First-principles data

We ran r2SCAN meta-GGA on Mg3BN3 (space group P4/mmm) and found that its V/N is 10.7 Å³ per atom. When Mg3BN3 (P63/mmc) is measured, the volume is 12.46 Å³/atom (diffraction).

We ran PET-OMAD-S (machine-learned potential) on Ti₂Hf₃WC₃ (space group No. 156) and found that its V/N is 14.3 Å³ per atom.

When CaY₂Zn₂Au (space group No. 107) is calculated with r²SCAN+D3(BJ)-ATM, the V/N is 22.9 Å³ per atom.

When NiAl₅ (space group No. 12) is calculated with DFT (PBEsol), the V/N is 14.6 Å³ per atom.

We ran r²SCAN+rVV10 on β-As₂Te₃ (space group No. 166) (-0.8% biaxial strain in the (0001) plane) and found that its V/N is 28.1 Å³ per atom. Experimentally, unstrained As2Te3 (C2/m) has a volume of 28.47 Å³/atom (diffraction).

We ran PET-OMat-S (machine-learned potential) on alpha-AgGaO2 (space group R-3m) (at 5 GPa) and found that its V/N is 12.1 Å³ per atom. In the lab, AgGaO2 (Pna21) at ambient pressure shows a volume of 13.59 Å³/atom (293 K, diffraction).

We ran DFT-LDA on NaMgAsO₄ (space group No. 82) (at 10 GPa) and found that its V/N is 12.2 Å³ per atom.

When Hf₃TaAl₂ (space group No. 164) is calculated with r2SCAN meta-GGA, the V/N is 19.0 Å³ per atom.

We ran SCAN+rVV10 on AlBN2 (space group P-4m2) (-4.5% uniaxial strain along [100]) and found that its V/N is 7.7 Å³ per atom.

When ordered Ga₀.₂Al₀.₈P (space group No. 119) is calculated with DFT-LDA, the V/N is 20.0 Å³ per atom.

When CaIn₂Ge₂ (space group No. 12) is calculated with BEEF-vdW, the V/N is 26.4 Å³ per atom.

When BaSr3Li3AgAs4 (space group Cm) is calculated with PET-MAD-S 1.6 (machine-learned potential), the V/N is 24.9 Å³ per atom.